formula  symmetry  case  theory  remark  result  observed
hexagonal molybdenum ditelluride  -  -  vdW-DF-cx  -  volume 25 Å³ per atom  volume 24.96 Å³/atom (diffraction)
NiO (nickel oxide)  -  nanosheet  PBEsol  -  work function 4.9 eV  -
CuAu-type As$_{2}$GaIn  -  biaxial ε$_{∥}$ = +1.6%, (001) plane  PBEsol  -  volume 26 Å³ per atom  -
Bi$_{3}$SbSe$_{3}$Te$_{3}$  R3m  shear strain of +4.5% between the [11-20] and [1-100] directions  r²SCAN+D4  -  calculated smallest direct gap 0.479 eV  -
PtPdSe2S2  -  sheet  HSE06@PBE  -  calculated band gap 2.2 eV  -
RbAlO2  Fd-3m  -  PET-MAD-S 1.6 (machine-learned potential)  -  volume 16 Å³ per atom  volume 15.47 Å³/atom (diffraction)
rhombohedral aluminum carbide  -  biaxial ε$_{∥}$ = +3%, (11-20) plane  PBEsol  -  volume 12 Å³ per atom  unstrained Al4C3 (R-3m): volume 11.42 Å³/atom (diffraction)
Al$_{2}$CoCu  P4/mmm  -  BLYP  -  net moment 0.1 μB per atom  -
AlBi2FeO6  R-3, No. 148  +2% biaxial strain in the (0001) plane, other dimensions held  HSE06  -  calculated band gap 2.7 eV  -
InGa3Se4  P3m1  -2% biaxial strain in the (0001) plane  PBE+D3(BJ)  -  calculated band gap 1.0 eV  -
InGa2Al3N6  Pm  -  MACE-MPA-0 (machine-learned potential)  without LO-TO splitting  top optical phonon 746 cm⁻¹  -
Se$_{4}$VW  P-6m2  -  PET-OMat-S (machine-learned potential)  doubtful: it includes the strain energy of another functional's geometry  energy of formation -0.6 eV per atom  -